Computed values

With DFT (r2SCAN), we obtain for Ca₂AgY (space group #99) a mean atomic volume of 32.3 Å³ per atom.
With vdW-DF2, we obtain for HfPtAu₂ (space group #123) (remark: doubtful: it relaxed to a cell whose proportions differ from the given one's by over 8%) a mean atomic volume of 20.1 Å³ per atom.
With DFT (PBEsol), we obtain for Ta₅W (space group #123) a mean atomic volume of 17.3 Å³ per atom.
With r²SCAN+D3(BJ)-ATM, we obtain for CsCd₂GaSe₄ (space group #121) a mean atomic volume of 29.1 Å³ per atom.
With r²SCAN+D3(BJ)-ATM, we obtain for baria (space group #216) a mean atomic volume of 25.8 Å³ per atom.
Calculations on Ti2TaC3 (space group Immm) with DFT (LDA) yield a mean atomic volume of 10.1 Å³ per atom.
With vdW-DF3-opt2, we obtain for HfZrTa₂Si₂ (space group #42) a mean atomic volume of 17.1 Å³ per atom.
Calculations on zincblende magnesium monoxide with DFT (PBEsol) yield a mean atomic volume of 11.9 Å³ per atom. Experiment gives MgO (Fm-3m) a volume of 9.35 Å³/atom (300 K, diffraction).
Calculations on MoFe2Si (space group I4/mmm) with DFT (r2SCAN) yield a mean atomic volume of 11.9 Å³ per atom.
With PET-MAD-S 1.6 (machine-learned potential), we obtain for Ba₂Sr₂SSe₃ (space group #47) a mean atomic volume of 33.0 Å³ per atom.
Calculations on BaRaPdO₃ (space group #15) with DFT (r2SCAN) yield a mean atomic volume of 18.2 Å³ per atom.
Calculations on Bi₂S₂Se (space group #166) with PET-MAD-S 1.6+D3(BJ) (machine-learned potential) yield a mean atomic volume of 26.9 Å³ per atom.
Calculations on Cd₃BiClI₂ (space group #6) with B1WC yield a mean atomic volume of 38.0 Å³ per atom.
Calculations on Pb₄ZnS₃Se₂ (space group #107) with DFT (PBEsol) yield a mean atomic volume of 25.1 Å³ per atom.
Calculations on TiTeSe₄ (space group #12) with r²SCAN+D3(BJ) yield a mean atomic volume of 25.0 Å³ per atom.
Calculations on Co₂HfGa (space group #123) with hybrid DFT (HSE06) yield a mean atomic volume of 13.4 Å³ per atom.
Calculations on Pb₅SSe₂Te₂ (space group #160) with DFT (r2SCAN) yield a mean atomic volume of 30.9 Å³ per atom.
With r²SCAN+D3(BJ), we obtain for SnTeS₄ (space group #12) a mean atomic volume of 23.8 Å³ per atom.
With hybrid DFT (HSE06), we obtain for MoRe₈ (space group #139) a mean atomic volume of 14.7 Å³ per atom.
Calculations on HfZrSnN (space group P-6m2) with DFT (PBEsol) yield a mean atomic volume of 16.6 Å³ per atom.
Calculations on Sc2Zn4AlGa3 (space group C222) with hybrid DFT (HSE06) yield a mean atomic volume of 17.2 Å³ per atom.
With DFT (PBEsol), we obtain for Pb₄STe₃ (space group #12) (-0.75% uniaxial strain parallel to [010]) a mean atomic volume of 31.2 Å³ per atom.
With rVV10, we obtain for 1T-ZrTe2 (space group P-3m1) (+1.5% uniaxial strain along [1-100]) a mean atomic volume of 31.6 Å³ per atom.
With DFT (LDA), we obtain for Sc2SiGeTe6 (space group R3) a mean atomic volume of 29.0 Å³ per atom.
Calculations on ZnCuAg₄ (space group #12) with PET-MAD-S 1.6 (machine-learned potential) yield a mean atomic volume of 15.8 Å³ per atom.
Calculations on NaSr₂AcTe₂Se₂ (space group #10) (+2% uniaxial strain parallel to [010]) with DFT (PBEsol) yield a mean atomic volume of 32.9 Å³ per atom.
Calculations on CaAuAs (space group Amm2) with hybrid DFT (HSE06) yield a mean atomic volume of 22.9 Å³ per atom.
Calculations on BeCdO2 (space group Pmn21) with SevenNet-l3i5 (machine-learned potential) yield a mean atomic volume of 10.5 Å³ per atom.
Calculations on ZrNi₂Si₂ (space group #69) with MS-B86bl yield a mean atomic volume of 13.6 Å³ per atom. Measurements on ZrNi2Si2 (I4/mmm) find a volume of 13.61 Å³/atom (diffraction).
With DFT (PBEsol), we obtain for magnesium metastannate (space group #11) (-0.8% uniaxial strain parallel to [010]) a mean atomic volume of 13.1 Å³ per atom.
With vdW-DF-cx, we obtain for strontium monoxide (space group #194) a mean atomic volume of 20.0 Å³ per atom. When SrO (Fm-3m) is measured, the volume is 14.99 Å³/atom (diffraction).
Calculations on Al3PAsSb (space group Cm) with PET-OMat-S+D3(BJ) (machine-learned potential) yield a mean atomic volume of 23.9 Å³ per atom.